First-principles data

Calculations on a (11-20)-oriented surface of CoNiSi4 [R-3m, no. 166] (3.8-Å-thick slab) with PBEsol yield a mean nearest-neighbour (NN) spacing of 2.285 Å, a slab thickness between the outermost nuclei of 2.064 Å and a minimum interatomic distance of 2.272 Å.

Calculations on a neutral oxygen interstitial (O_i) in ordered Ge0.75Si0.25O2 [C2, no. 5] (pure-element reservoirs, 24-atom supercell) with PBE yield an E_f of 1.8 eV.

With MACE-MPA-0 (machine-learned potential), we obtain for a neutral sulfur-site vacancy (V_S) (site 3 of 5) in ordered Hg0.4Zn0.6S [Cm, no. 8] (pure-element reservoirs, 30-atom supercell) an E_f of 3.8 eV.

With PBE, we obtain for a (110)-oriented surface of NaYAgIn [P4mm, no. 99] (5.1-Å-thick slab) an E_vac − EF of 3.1 eV.

Calculations on ordered Si1.5Ge1.5N4 [Pm, no. 6] with r2SCAN (remark: doubtful: it includes the strain energy of another functional's geometry) yield a mixing enthalpy with respect to P63/m Si3N4 and P63/m Ge3N4 of 17.80 meV per atom.

Calculations on an ultrathin sheet of ordered InSe0.5S0.5 [P63mc, no. 186] (layer count 1) with PBEsol+D3(BJ) (remark: doubtful: it includes the strain energy of another functional's geometry) yield an enthalpy of formation of -0.4 eV/atom.

With SCAN, we obtain for a (11-20)-oriented surface of Mg2CdZnO4 [P3m1, no. 156] (5.1-Å-thick slab) (remark: doubtful: it includes the strain energy of another functional's geometry) a surface energy γ of 1.2 J/m2.

In the lab, Sn (Fd-3m) shows a volume of 34.19 Å³/atom (diffraction). Calculations on diamond cubic tin with SevenNet-0 (machine-learned potential) yield a V/N of 37 Å^3/atom.